Simulation summary

* Lu₂Fe₄GeSiC₂ (Amm2, no. 38), double counting: fixed, bands: pbesol, kelvin: 300: PBEsol+DMFT at 300 K with a fixed double counting DMFT magnetic-ion character of the band-edge states (lesser of the two edge values, 0 if there is no gap or a broad band defines it) 0.00 %
* Fe₂AgGe (P3, no. 143): DFT (r2SCAN) (remark: the magnetic order is undecided) maximum atomic magnetic moment μ_max 2.71 μB, volume magnetization μ0M 0.86 T, absolute DOS spin polarization at EF 11 %, ferromagnetic stabilization energy relative to the lowest competing magnetic order 0.0 meV per magnetic atom
* Ca3TiOS4 (P1): DFT (r2SCAN) E_f -2.40 eV/atom
* Ca₂InGaON₂ (Pnma, no. 62): DFT (r2SCAN) calculated direct gap Eg^dir 2.31 eV
* Mg₅Se₃S₂ (I4/mmm, no. 139): r2SCAN+rVV10 E_f -1.35 eV/atom
* TlBiO₄ (I4₁md, no. 109): DFT (r2SCAN) cell volume per atom 14.2 Å3/atom
* BeRh₂SiS₆ (P2₁/c, no. 14), spin-paired calculation: r2SCAN+rVV10 density 4.20 g/cc, atomization energy per atom 4.58 eV/atom
* CoVN₂ (Pna2₁, no. 33): DFT (r2SCAN) net magnetization 0.50 μ_B/atom
* K₂Cu₄Co₂S₅ (I4/mmm, no. 139): DFT-PBEsol G-modulus 30 GPa, E-modulus 76 GPa
* Sr₃Fe₂O₅F₂ (I4/mmm, no. 139), (001) surface plane: DFT (r2SCAN) E_surf 0.53 J/m²
* Heusler Pd₂TiIn, (110) surface plane: DFT (r2SCAN) E_surf 1.41 J/m²
* LaNbV₂Se₅ (P4/nbm, no. 125): r2SCAN+rVV10 maximum atomic magnetic moment μ_max 1.01 μB, volume magnetization μ0M 0.00 T, absolute DOS spin polarization at EF 0.00 %, ferromagnetic stabilization energy relative to the lowest competing magnetic order -15 meV per magnetic atom
* BaCo₂O₃ (Fdd2, no. 43): r2SCANh E_f -1.78 eV/atom
* BaCoInO4 (P21): r2SCAN+U maximum atomic magnetic moment μ_max 2.85 μB, volume magnetization μ0M 0.00 T, ferromagnetic stabilization energy relative to the lowest competing magnetic order -164 meV per magnetic atom
* NaV₃O₆ (P6̄, no. 174): DFT (r2SCAN) E_f -2.53 eV/atom
* TaVS₆ (Pm, no. 6), double counting: fixed, bands: pbesol, kelvin: 600: PBEsol+DMFT at 600 K with a fixed double counting, paramagnetic calculated paramagnetic-phase band gap from dynamical mean-field theory 0.0 eV, DMFT long-time local moment along one axis in the paramagnetic state, maximum over sites 1.19 μB, highest DMFT-calculated instantaneous local moment along the quantization axis 1.96 μB
* CuMgGe3N5 (Cc): DFT (r2SCAN) net magnetization 0.00 μ_B/atom
* CuHfF₂ (I4̄, no. 82): DFT (r2SCAN) density 8.88 g/cc, energy relative to competing phases 148 meV per atom, atomization energy per atom 5.47 eV/atom, density of states at the Fermi level 0.23 per eV per atom
* Ga₅C₄ (P2/m, no. 10): DFT (r2SCAN) cell volume per atom 15.4 Å3/atom
* InThMo₂N₅ (P2, no. 3): DFT (r2SCAN) E_f -0.73 eV/atom
* InSb (R-3m): r2SCAN+rVV10 G-modulus 21 GPa, E-modulus 54 GPa [experiment: InSb (F-43m): shear modulus 22.1 GPa (isotropic average of measured elastic constants); InSb (zincblende, F-43m): Young's modulus 61.9 GPa (isotropic polycrystal average)]
* Sr2RuNbO6 (P63/mmc): DFT (r2SCAN) density 6.02 g/cc, energy relative to competing phases 21 meV per atom, atomization energy per atom 6.01 eV/atom, density of states at the Fermi level 0.05 per eV per atom
* chalcopyrite lithium gallium telluride: a fit to the RPA's screening (on r2SCAN's bands) range-separation parameter μ 1.11 Å⁻¹
* Cr₂Zn (P3̄m1, no. 164), double counting: fixed, kelvin: 600: PBEsol+DMFT at 600 K with a fixed double counting DMFT magnetic-ion character of the band-edge states (lesser of the two edge values, 0 if there is no gap or a broad band defines it) 0.00 %